{"formula": "rutile VO2", "sg": "P42/mnm", "xc": "PET-OMat-S (machine-learned potential)", "remark": "doubtful: it relaxed to a cell whose proportions differ from the given one's by over 8%", "volume [Å³ per atom]": 10.3, "expt.": "volume 9.77 Å³/atom (diffraction)"}